Ca2NbNi3As4 (space group P-4m2) / r2SCAN / V/N: 17.2 Å3/atom
Ca₃In₂NpN₆ (space group #12) / r2SCAN / V/N: 13.7 Å3/atom
NiGeAs₄ (space group #14) / r2SCAN / V/N: 18.0 Å3/atom
Sr₃Ca₅Mn₅Ti₃O₂₄ (space group #1) / r2SCAN+U / V/N: 10.9 Å3/atom
Ag3BrCl4 (space group Cc) / r2SCAN+rVV10 / V/N: 24.4 Å3/atom
CuPtGaO₄ (space group #74) / r2SCAN+U / V/N: 11.1 Å3/atom
DyCo₄B₄ (space group #137) / r2SCAN / V/N: 9.6 Å3/atom
Pt₅Zn₆ (space group #71) / r2SCAN / V/N: 14.9 Å3/atom
K₂PuTa₂O₇ (space group #139) / r2SCAN / V/N: 14.4 Å3/atom
Ca₃Au₇Si₄ (space group #44) / r2SCAN / V/N: 19.0 Å3/atom
C₂₂H₁₈F₄I₂N₂S₂ (space group #2) / r2SCAN+rVV10 / V/N: 11.4 Å3/atom
Ba4Pt9In13 (space group P-6m2) / r2SCAN / V/N: 23.5 Å3/atom
C₇H₈BBrO₃ (space group #2) / r2SCAN+rVV10 / V/N: 10.3 Å3/atom; vs lab value: volume = 11.04 Å³/atom (296 K, diffraction)
TlBeB₃O₆ (space group #33) / r2SCAN / V/N: 12.1 Å3/atom
LaAgO₃ (space group #167) / r2SCAN / V/N: 13.5 Å3/atom
KAuI₆ (space group #2) / r2SCAN+rVV10 / V/N: 40.6 Å3/atom
HfTa₅ (space group #65) / r2SCAN / V/N: 18.7 Å3/atom
La₂YScP₄ (space group #10) / r2SCAN / V/N: 24.3 Å3/atom
Au₂InTe₄ (space group #141) / r2SCAN+rVV10 / V/N: 31.0 Å3/atom
Ag₉Zn₂Sn (space group #123) / r2SCAN / V/N: 17.3 Å3/atom
SmPd2Si2 (space group I4/mmm) / r2SCAN / V/N: 17.4 Å3/atom
Sr₂PbI₆ (space group #12) / r2SCAN+rVV10 / V/N: 44.5 Å3/atom
C₁₄H₈Br₆ (space group #2) / r2SCAN+rVV10 / V/N: 14.2 Å3/atom
CsNpBr₄ (space group #63) / r2SCAN+rVV10 / V/N: 40.0 Å3/atom
Rh₅Ga₂Si (space group #55) / r2SCAN / V/N: 13.4 Å3/atom
Na₂SnO₃ (space group #12) / r2SCAN / V/N: 12.0 Å3/atom
Cs₃Mo₂O₈H (space group #12) / r2SCAN / V/N: 20.6 Å3/atom
CuInHfS₃ (space group #11) / r2SCAN / V/N: 22.0 Å3/atom
Rb₂GdTmO₄ (space group #164) / r2SCAN / V/N: 17.0 Å3/atom
Hg₃InAsSCl₄ (space group #186) / r2SCAN+rVV10 / V/N: 27.6 Å3/atom
Cs4KAt5 (space group I4/mmm) / r2SCAN+rVV10 / V/N: 57.6 Å3/atom
Ti₃Ni₃Rh (space group #176) / r2SCAN / V/N: 13.3 Å3/atom